Computed values

[PBE] orthorhombic TaW [Cmmm, no. 65]: lattice constant a = 3.238 Å, lattice constant b = 4.612 Å, lattice constant c = 4.557 Å, density = 17.80 g/cm³, mean distance to the nearest neighbour = 2.795 Å
[PET-MAD-S 1.6 (machine-learned potential)] hexagonal TiMo₃N₄ [P6̄m2, no. 187]: elastic constant C44 = 194.2 GPa
[PBE] trigonal Zn₆SSe₄Te [P3m1, no. 156]: formation energy = -0.66 eV/atom
[HSE06] Al2PAs [P-4m2]: calculated smallest direct gap = 2.247 eV
[PBE] orthorhombic FeNiB₂ [Pmn2₁, no. 31], -2.4% biaxial strain in the (001) plane (remark: doubtful): density of states within about 0.2 eV of the Fermi level = 0.363 states/eV per atom
[HSE06@PBE] orthorhombic Al₂SbPO₈ [P222, no. 16]: calculated smallest direct gap = 4.685 eV
[PBEsol] tetragonal HfZrGe₂O₈ [I4̄m2, no. 119], -4.5% biaxial strain in the (001) plane: energy relative to the unstrained cell = 60.67 meV/atom, mean in-plane stress, positive in tension = -19.40 GPa
[PBE] AgAuMn2As2 [P-4m2]: net magnetic moment = 1.16 μB/atom
[PBEsol+D3(BJ)] cubic Li₃SbO₄ [P4̄3m, no. 215]: volume = 19.0 Å³/atom; vs measured: Li3SbO4 (P2/c): volume 9.49 Å³/atom (293 K, diffraction)
[LDA] rhombohedral AuCoO₂ [R3̄m, no. 166]: calculated band gap = 0.00 eV
[TPSS] tetragonal ordered Sn₀.₅Ge₀.₅Pb₃ [P4̄2m, no. 111], +1.5% biaxial strain in the (001) plane: density of states within about 0.2 eV of the Fermi level = 0.251 states/eV per atom
[optB86b-vdW] tetragonal Pb₂BiNbO₆ [P4/mmm, no. 123], on the lattice of Ba2BiNbO6: calculated band gap = 0.00 eV
[PBE+D3(BJ)] monoclinic Hf₃SnS₈ [P2/m, no. 10]: mean distance from the Sn site to its 6 nearest neighbours = 2.577 Å
[r2SCAN] InBSb2 [R3m], at 2 GPa: mean Fermi velocity = 8.000 10⁵ m/s
[PET-OMat-S (machine-learned potential)] tetragonal NbNi₉Ga₂ [P4/mmm, no. 123]: bulk modulus = 190 GPa
[r2SCAN] tetragonal ScYN₂ [P4/mmm, no. 123], on the lattice of ScInN2: shear modulus (Hill average) = 173.4 GPa, Young's modulus (Hill average) = 426.0 GPa, elastic constant C11 = 494.6 GPa, elastic constant C12 = 187.1 GPa, elastic constant C13 = 120.0 GPa
[HSE06@PBE] orthorhombic BeCd₂HgSe₄ [Pmm2, no. 25]: calculated band gap = 1.32 eV
[PBE] rhombohedral Li₂HfWO₆ [R3, no. 146]: lowest optical phonon at the zone centre (negative if imaginary) = 139.5 cm⁻¹
[PBEsol] cubic RbPbBr3 [Pm-3m]: Poisson's ratio (Hill average) = 0.333
[PBE] trigonal TiSiC₂ [P3m1, no. 156] (remark: without LO-TO splitting): highest zone-center phonon frequency = 790 cm-1
[PBE0] diamond cubic Si [Fd-3m]: calculated band gap = 2.03 eV; vs measured: band gap 1.11 eV (indirect)
[PBE] BiInSeTe2, sheet (remark: doubtful): electron affinity = 4.81 eV
[MACE-MPA-0 (machine-learned potential)] Al3GaSe6 [R3]: elastic constant C44 = 19.43 GPa, Poisson's ratio (Hill average) = 0.330, longitudinal speed of sound in a polycrystal = 4.523 km/s, transverse speed of sound in a polycrystal = 2.280 km/s, elastic Debye temperature = 274.8 K
[SevenNet-0 (machine-learned potential)] tetragonal Sr₃ZrIrO₇ [I4mm, no. 107]: formation energy = -2.47 eV/atom
[LDA+U] cubic SrTaSbO₆ [F4̄3m, no. 216], on the lattice of CaTaSbO6 (remark: doubtful): hole mass (harmonic mean over directions) = 1.361 m_e
[HSE06@PBE] tetragonal K₂TaNbO₆ [P4/mmm, no. 123], +1.2% shear strain between [100] and [001]: calculated smallest direct gap = 3.848 eV
[PBEsol] low quartz (SiO₂), +2.4% biaxial strain in the (0001) plane, other dimensions held (remark: without LO-TO splitting): highest zone-center phonon frequency = 1150 cm-1; vs measured: unstrained SiO2 (P3221): highest zone-centre phonon 1157 cm⁻¹ (1.5 K, infrared reflectivity fit)
[revTPSS] tetragonal LaB₁₂Pb [P4/mmm, no. 123] (remark: doubtful: it includes the strain energy of another functional's geometry): formation energy = -0.22 eV/atom
[PBEsol] cubic In₆NBr₃ [Fm3̄m, no. 225]: formation energy = 0.10 eV/atom
[PBE+D3(BJ)] tetragonal Si₂Bi₂O [I4/mmm, no. 139]: calculated band gap = 0.00 eV
[PBE+D3(BJ)] trigonal ordered AgCl₀.₂₅I₀.₇₅ [P3m1, no. 156]: formation energy = -0.39 eV/atom
[PBEsol] hexagonal ZrMoTe₄ [P6̄m2, no. 187]: density of states within about 0.2 eV of the Fermi level = 0.351 states/eV per atom